Computed values

According to r2SCAN meta-GGA, HfGe2 (Cmcm) (-1% uniaxial strain along [001]) has a volume of 17.7 Å³/atom. In the lab, unstrained HfGe2 (Cmcm) shows a volume of 18.03 Å³/atom (diffraction).
At the r2SCAN meta-GGA level, ordered Sn0.25Si0.75O2 (Immm) (-2.25% uniaxial strain along [100]) shows a volume of 8.8 Å³/atom.
According to LAK, Co7Fe (Fm-3m) (+2% biaxial strain in the (001) plane) has a volume of 11.8 Å³/atom.
At the GGA-PBEsol level, AuEu2Ge (Fm-3m) shows a volume of 24.2 Å³/atom.
According to PET-OMAD-S (machine-learned potential), Hf2Nb2WC5 (R3m) (R3m order with 20% unlike pairs) has a volume of 11.3 Å³/atom.
At the OFR2 level, Cr3Cu2SbSe8 (R-3m) (spins parallel) shows a volume of 20.5 Å³/atom.
At the SevenNet-l3i5 (machine-learned potential) level, ordered Cd0.25Mg0.75O (R-3m) shows a volume of 10.6 Å³/atom.
According to r2SCAN meta-GGA, Mo3Nb2Ti (Cmmm) has a volume of 16.4 Å³/atom.
According to r2SCAN meta-GGA, CN4Ta3Zr2 (P3m1) has a volume of 11.5 Å³/atom.
At the GGA-PBEsol level, alpha-O4TeV (P21/c) (+0.5% biaxial strain in the (100) plane) shows a volume of 12.3 Å³/atom. Experiment gives unstrained O4TeV (P21/c) a volume of 13.41 Å³/atom (diffraction).
According to GGA-PBEsol, CoCuIn8Ni2 (P422) has a volume of 18.2 Å³/atom.
According to r²SCAN+rVV10, Ba2FeNPt (P4/mmm) (at 4 GPa) has a volume of 22.1 Å³/atom.
According to HSE06 hybrid DFT, Al3Ba7O2 (Cmmm) has a volume of 32.5 Å³/atom.
According to MACE-MPA-0 (machine-learned potential), antimony (P63/mmc) has a volume of 27.2 Å³/atom. Measurements on it find a volume of 25.11 Å³/atom (diffraction).
At the r2SCAN meta-GGA level, Br2Cl4TeTl2 (I4/mmm) shows a volume of 30.5 Å³/atom.
According to r2SCAN meta-GGA, Mg3N3P (P63/mmc) has a volume of 12.9 Å³/atom.